Calculated properties

compound & symmetry & system & method & remark & maximum zone-center phonon frequency (no LO-TO splitting) [cm-1] & measured \\
\hline
VMo$_{2}$C$_{3}$ & #187 & - & SevenNet-l3i5 (machine-learned potential) & without LO-TO splitting & 746 & - \\
K3TaO8 & I-42m & -0.75% biaxial strain in the (001) plane & GGA-PBEsol & without LO-TO splitting & 901 & unstrained K3TaO8 (I-42m): highest zone-centre phonon = 833 cm⁻¹ (powder, room-temperature Raman) \\
zinc blende SiGe & - & -2% axial strain in the [111] direction & GGA-PBEsol & without LO-TO splitting & 420 & Si0.5Ge0.5 (diamond-type random alloy, Fd-3m): highest zone-centre phonon = 490 cm⁻¹ (film, 300 K, Raman scattering) \\
MoWO$_{5}$ & #26 & - & PET-OMat-S (machine-learned potential) & doubtful: it relaxed to a cell whose proportions differ from the given one's by over 8%; without LO-TO splitting & 718 & - \\
Cd$_{2}$Zn$_{5}$O$_{7}$ & #160 & - & MACE-MPA-0 (machine-learned potential) & without LO-TO splitting & 547 & - \\
MgSnN$_{2}$ & #187 & - & PET-OMat-S (machine-learned potential) & without LO-TO splitting & 553 & - \\
Al$_{3}$PAs$_{2}$ & #156 & (0001) in-plane biaxial strain of -1.2% & GGA-PBEsol & without LO-TO splitting & 431 & - \\
K$_{2}$CuBiBr$_{6}$ & #225 & - & PET-MAD-S 1.6 (machine-learned potential) & without LO-TO splitting & 190 & - \\